CoAuO₃ (P-1), spin-paired calculation by r²SCAN+U => formation energy -0.63 eV/atom
Sn₂GeO₄ (I4/mcm) by r²SCAN+rVV10 => formation energy -1.37 eV/atom
LuScVFe₃ (P6₃mc) by DFT-r2SCAN => density ρ 7.64 g cm⁻³, E_compound − E_competing phases 31 meV/atom, cohesive energy (E_coh) 4.59 eV/atom, density of states at the Fermi level 0.68 per eV per atom
tetraphosphorus nonaoxide (P2₁/m) by DFT-HSE06 => calculated Eg (direct) 6.62 eV
Sr₃Y₂Ge₃O₁₂ garnet by DFT-r2SCAN => shear modulus G 56 GPa, Young's modulus (Y) 145 GPa
Nd₂TiVO₆ (P2₁/c) by DFT-HSE06 => formation energy -3.30 eV/atom
calcium arsenide (R-3c) by AFQMC on cohesion (against r²SCAN) => auxiliary-field quantum Monte Carlo correction to the cohesive energy -0.20 eV/atom
La₂FeTe₄ (P-1) by r²SCAN+rVV10 => max. atomic moment 3.32 Bohr magnetons, net magnetization 0.00 T, lowest energy among non-FM spin configurations, referenced to FM -39 meV per magnetic atom
GdO (F-43m) by DFT-r2SCAN => volume 19.2 Å³ per atom
Ac₄Ni₃Pt₂Hf₅Ge₄As₂F₁₀ (R3m) by DFT-HSE06 => calculated Eg (direct) 1.24 eV, density ρ 9.70 g cm⁻³, E_compound − E_competing phases 22 meV/atom
Cs₁₅Bi(PO₄)₄Se₄ (P1) by DFT-HSE06 => calculated energy band gap 2.09 eV
Al₂HfS₅ (C2/m) by r²SCAN+rVV10 => formation energy -1.43 eV/atom
bismuth oxide (Pc) by DFT-r2SCAN => calculated energy band gap 2.47 eV; vs observed: Bi2O3 (P21/c): band gap 2.8 eV (approximate)
BaMnCrO₆ (P-3m1) by r²SCAN+U => formation energy -2.17 eV/atom
Cu₂NbO₄F (Pma2) by DFT-r2SCAN => max. atomic moment 0.62 Bohr magnetons, net magnetization 0.00 T, lowest energy among non-FM spin configurations, referenced to FM -27 meV per magnetic atom
Ge2Si (P-1) by DFT-r2SCAN => net magnetization 0.00 μB/atom
KBa5Hf4OsTcO18 (P2/m) by DFT-r2SCAN => density ρ 8.01 g cm⁻³
hexagonal cesium nickel fluoride (P6₃/mmc) by DFT-r2SCAN => volume 17.5 Å³ per atom; vs observed: volume 17.60 Å³/atom (diffraction)
LiCo₂Rh (P4/mmm) by DFT-r2SCAN => max. atomic moment 2.16 Bohr magnetons, net magnetization 1.17 T, magnitude of the spin polarisation of the Fermi-level density of states 68 %, lowest energy among non-FM spin configurations, referenced to FM 66 meV per magnetic atom
Li2GeS3 (Cmc21) by DFT-HSE06 => calculated energy band gap 3.51 eV
Sc4Se5 (C2/m) by r²SCAN+rVV10 => volume 22.4 Å³ per atom
Ti₂WN₂ (P4/nmm) by DFT-r2SCAN => density ρ 9.36 g cm⁻³, E_compound − E_competing phases 71 meV/atom, cohesive energy (E_coh) 6.87 eV/atom, density of states at the Fermi level 0.23 per eV per atom
TeO₂F₂ (P2₁/c) by r²SCAN+rVV10 => shear modulus G 41 GPa, Young's modulus (Y) 97 GPa
MgTe (F-43m) by DFT-HSE06 => calculated Eg (direct) 3.28 eV; vs observed: band gap 3.5 eV (quoted in the Experimental column of Table 1)
HfInBiSe (Cm) by r²SCAN+rVV10 => density ρ 9.61 g cm⁻³, E_compound − E_competing phases 58 meV/atom, cohesive energy (E_coh) 4.30 eV/atom, density of states at the Fermi level 0.25 per eV per atom
Cu₂PdGeO₅ (P2/m) by DFT-r2SCAN => volume 10.6 Å³ per atom
NaMnF3 (Pnma) by r²SCAN+U => net magnetization 0.00 μB/atom
PbMnZrO5 (R-3) by r²SCAN+U+rVV10 => formation energy -2.43 eV/atom
SiSO₄ (P1) by r²SCAN+rVV10 => volume 12.5 Å³ per atom
Cu₂Mo₂Te₅ (P1) by r²SCAN+rVV10 => density ρ 7.39 g cm⁻³, E_compound − E_competing phases 18 meV/atom, cohesive energy (E_coh) 3.85 eV/atom, density of states at the Fermi level 0.09 per eV per atom
NiBeSi (P-62m) by DFT-r2SCAN => net magnetization 0.00 μB/atom
LaSnTaO₆ (Pc) by r²SCAN+rVV10 => net magnetization 0.00 μB/atom